{"compound": "BiKSe2", "space_group": "R3m, #160", "system": "at 4.5 GPa", "method": "DD-RSH-CAM", "computed VBM–CBM gap [eV]": 1.8, "measured": "BiKSe2 (R-3m) at ambient pressure: band gap = 1.09 eV (powder, diffuse reflectance)"}
{"compound": "Zr3GeO8", "space_group": "I-42m", "system": "+2% biaxial strain in the (110) plane", "method": "r2SCAN meta-GGA", "softest optical mode frequency at q = 0 (negative if unstable) [cm-1]": 109.2, "average ε∞": 4.783, "long-wavelength index of refraction (isotropic average)": 2.187}
{"compound": "AlGaZn3O6", "space_group": "R3m, #160", "method": "HSE06 hybrid DFT", "computed VBM–CBM gap [eV]": 3.2}
{"compound": "GaIn3P2As2", "space_group": "Amm2, #38", "system": "+3.38% shear strain between [100] and [010]", "method": "AM05", "computed VBM–CBM gap [eV]": 0.0}
{"compound": "Cs3TeO3F3", "space_group": "R3", "method": "SevenNet-l3i5 (machine-learned potential)", "softest optical mode frequency at q = 0 (negative if unstable) [cm-1]": 26.96}
{"compound": "Sn2VTiO8", "space_group": "Immm, #71", "method": "r2SCAN meta-GGA", "computed VBM–CBM gap [eV]": 0.9}
{"compound": "3R-silver gallium oxide", "system": "-1% biaxial strain in the (0001) plane", "method": "DD-r²SCANH", "computed lowest direct band-gap energy E_dir [eV]": 3.657, "measured": "unstrained AgGaO2 (β, Pna21): band gap = 2.1 eV"}
{"compound": "Hf3Te2SeH3I3", "space_group": "Cm", "method": "r²SCAN+D3(BJ)", "mean atomic volume [A^3/atom]": 22}
{"compound": "Sc4Ag4AlIn3", "space_group": "Imm2", "method": "DFT-LDA", "density of states N(E) averaged over approximately EF ± 0.4 eV [states/eV per atom]": 0.709}
{"compound": "RbCs3N6Cl2", "space_group": "P4, #75", "method": "SCAN+rVV10", "ΔHf [eV/atom]": -0.9}
{"compound": "WZrN", "space_group": "Imma, #74", "system": "on the lattice of TiWN", "method": "BEEF-vdW", "density of states N(E) averaged over approximately EF ± 0.2 eV [states/eV per atom]": 0.378}
{"compound": "Sr2SeTe", "space_group": "R-3m", "method": "PET-MAD-S 1.6 (machine-learned potential)", "ΔHf [eV/atom]": -2.2}